{"formula": "Ba₃PtO₄", "sg": "I4/mmm", "case": "Fe incorporated on the Pt sublattice, substituted fraction x = 1/4", "xc": "DFT-PBEsol", "calculated largest gap near EF [eV]": 1.069, "calculated gap between the highest occupied and lowest unoccupied levels [eV]": 0.000}
{"formula": "Mg₃VO₄", "sg": "Pm-3m", "xc": "DD-RSH-CAM", "calculated largest gap near EF [eV]": 4.079, "calculated gap between the highest occupied and lowest unoccupied levels [eV]": 4.079, "largest local magnetic moment (spin contribution) [μB]": 2.675}
{"formula": "BaH₄O₃", "sg": "Pmc2₁", "case": "neutral O vacancy defect (4-fold site), 32-atom supercell", "xc": "DFT-PBEsol", "calculated largest gap near EF [eV]": 4.585, "calculated gap between the highest occupied and lowest unoccupied levels [eV]": 4.585}
{"formula": "HfTi₂GeO₈", "sg": "Cm", "case": "Bi incorporated on the Ti sublattice (5-fold site), substituted fraction x = 1/6", "xc": "r2SCAN+rVV10", "calculated largest gap near EF [eV]": 1.486, "calculated gap between the highest occupied and lowest unoccupied levels [eV]": 0.471}
{"formula": "B₃Si", "sg": "Imma", "xc": "DFT-HSE06", "calculated largest gap near EF [eV]": 2.164, "calculated gap between the highest occupied and lowest unoccupied levels [eV]": 2.164, "measured": "band gap = 2.0 eV (diffuse reflectance)"}
{"formula": "Sn3GeS4Se4", "case": "As substituting for S (site 3 of 4) in a sheet, 1 in 12", "xc": "DFT-PBEsol", "calculated largest gap near EF [eV]": 0.429, "calculated gap between the highest occupied and lowest unoccupied levels [eV]": 0.000}
{"formula": "Ba₃In₂O₅Se", "sg": "P4/mmm", "xc": "SOGGA", "calculated largest gap near EF [eV]": 0.304, "calculated gap between the highest occupied and lowest unoccupied levels [eV]": 0.304}
{"formula": "Cu2ZnSnS4", "sg": "P-42c", "case": "In substituting for Sn, 1 in 4", "xc": "DFT-HSE06", "calculated largest gap near EF [eV]": 1.318, "calculated gap between the highest occupied and lowest unoccupied levels [eV]": 0.000}